Simulation summary

* C15 Laves phase CeIr2: DFT (PBE) spin contribution to the Ce magnetic moment 0.00 μ_B
* tetragonal BiOI (P4/nmm): HSE06+D3 cell volume per atom 23.2 Å³ per atom [experiment: volume 24.16 Å³/atom (diffraction)]
* MnPSe3 (R-3), on the r2SCAN+rVV10 structure: HLE17 calculated minimum vertical gap between the valence and conduction bands 1.90 eV [experiment: band gap 2.29 eV (295 K, optical transmission)]
* orthorhombic NbSbO4 (Pna21), geometry from r2SCAN plus rVV10 nonlocal correlation: r2SCAN meta-GGA electronic part of the relative permittivity (εel) 5.76
* monoclinic Fe4Al13: BEEF-vdW magnetization M 0.00 μB/atom
* orthorhombic La4FeSb2Se10 (Pbcm): revPBE+D3 (remark: D3 may have made this false) enthalpy of formation -1.36 eV atom⁻¹
* karelianite (V2O3): DFT (PBEsol) calculated energy band gap 0.00 eV [experiment: V2O3 (phase not stated): band gap 0.66 eV (70 K)]
* monoclinic NbPt3 (P21/m): vdW-DF3-opt2 cell volume per atom 15.7 Å³ per atom [experiment: volume 15.35 Å³/atom (diffraction)]
* tetragonal BiOCl: DFT-LDA calculated minimum vertical gap between the valence and conduction bands 2.90 eV [experiment: smallest direct gap 3.5 eV (298 K, optical absorption)]
* orthorhombic Cs2AgF4 (Cmce): DFT (PBEsol) spin contribution to the Ag magnetic moment 0.44 μ_B
* 2H-MoSe2: rev-vdW-DF2 a 3.302 Å, c 13.031 Å [experiment: a = 3.29, c = 12.8 Å (hexagonal)]
* hexagonal In2BP3O12 (P63/m): RPBE cell volume per atom 13.6 Å³ per atom [experiment: volume 12.42 Å³/atom (293 K, diffraction)]
* beta-Ga2Se3, using the r²SCAN-relaxed structure: r2SCAN0 calculated minimum vertical gap between the valence and conduction bands 3.03 eV [experiment: band gap 1.98 eV (β, 300 K, electrical)]
* orthorhombic Ni3(BO3)2 (Pnnm): PBE+U a 4.521 Å, b 5.497 Å, c 8.445 Å [experiment: a = 4.459, b = 5.396, c = 8.297 Å (diffraction, on the paper's own axes)]
* fcc Rh: r2SCAN meta-GGA bulk modulus 282 GPa [experiment: bulk modulus 271 GPa (fcc)]
* antifluorite Mg2Si: BEEF-vdW longitudinal sound velocity 7.62 km s⁻¹, vT 4.91 km s⁻¹, T_Debye 578 K [experiment: Debye temperature 450 K (300 K)]
* monoclinic TlAsSe2 (P21/c): HSEsol enthalpy of formation -0.25 eV atom⁻¹
* brownmillerite Ca2Fe2O5: DFT-LDA enthalpy of formation -2.34 eV atom⁻¹ [experiment: formation enthalpy -511.3 kcal/mol (298 K)]
* B27 FeB: r2SCAN+D4 enthalpy of formation -0.28 eV atom⁻¹ [experiment: formation enthalpy -71.13 kJ/mol (298 K)]
* rutile NiF2 (P42/mnm): DFT (PBEsol) cell volume per atom 10.9 Å³ per atom [experiment: volume 11.11 Å³/atom (diffraction)]
* orthorhombic Ga2SnGeS6 (Fdd2), geometry from r2SCAN plus rVV10 nonlocal correlation: B3LYP calculated minimum vertical gap between the valence and conduction bands 2.53 eV
* monoclinic LaPO4 (P21/c), using the r²SCAN-relaxed structure: an optimally tuned hybrid with spin-orbit coupling calculated minimum vertical gap between the valence and conduction bands 9.12 eV [experiment: band gap 8.7 eV]
* lacunar spinel GaV4Se8 (F-43m): PBE+D3 cell volume per atom 19.6 Å³ per atom [experiment: volume 20.02 Å³/atom (diffraction)]
* orthorhombic CuFe2S3: OFR2 enthalpy of formation -0.42 eV atom⁻¹